{"formula": "IrPt3", "sg": "P4/mmm", "xc": "PET-OMat-S (machine-learned potential)", "volume [Å³/atom]": 15.3}
{"formula": "In1 Mn2 Na1 Se4", "sg": "No. 121", "xc": "r²SCAN+rVV10", "hole mass (harmonic mean over directions) [m_e]": 1.990, "largest spin moment on one atom [μB]": 4.331}
{"formula": "Pb3 Si3 Sn2", "sg": "No. 6", "case": "ε_biax = -0.8% in the (001) plane", "xc": "DFT-PBE", "longest distance from Si to its first shell of neighbours [Å]": 2.773, "strain normal to the (001) plane [%]": 0.816}
{"formula": "Li1 O6 Os1 Pb2", "sg": "No. 225", "xc": "DFT (r2SCAN)", "volume [Å³/atom]": 12.3}
{"formula": "α-GaN", "case": "ε_biax = +1.5% in the (0001) plane", "experiment": "unstrained GaN (P63mc): volume 11.52 Å³/atom (diffraction)", "xc": "Tersoff (force field)", "volume [Å³/atom]": 11.6}
{"formula": "H2 Hg1 O4 Sn1", "sg": "No. 26", "xc": "DFT (r2SCAN)", "longest distance from Hg to its first shell of neighbours [Å]": 2.665}
{"formula": "Br1 Ge2 P1", "case": "nanosheet, -2% equibiaxial in-plane strain", "xc": "DFT (LDA)", "electron affinity [eV]": 4.55}
{"formula": "ordered In0.4Ga0.6P", "sg": "No. 160", "xc": "PET-OMat-S (machine-learned potential)", "bulk modulus [GPa]": 67}
{"formula": "In2Ga3AlN6", "sg": "P3m1", "xc": "AM05", "calculated band gap [eV]": 0.80}
{"formula": "Ge1 O6 Si2", "sg": "No. 21", "case": "under an applied pressure of 12 GPa", "xc": "hybrid DFT (HSE06)", "calculated band gap [eV]": 6.72}
{"formula": "β-Ge3N4", "case": "ε_biax = +2% in the (0001) plane", "experiment": "unstrained Ge3N4 (Fd-3m): refractive index 2.4 (Brillouin scattering combined with laser ultrasonics)", "xc": "DFT-PBE", "lowest optical phonon at the zone centre (negative if imaginary) [cm⁻¹]": 106.0, "mean electronic relative permittivity": 5.465, "long-wavelength refractive index (mean over directions)": 2.338}
{"formula": "alpha-AlF3", "sg": "R-3c", "xc": "DFT-PBEsol", "shear modulus (Hill average) [GPa]": 60.80, "Young's modulus (Hill average) [GPa]": 119.5, "elastic constant C11 [GPa]": 106.4, "elastic constant C12 [GPa]": -42.42, "elastic constant C13 [GPa]": 27.97}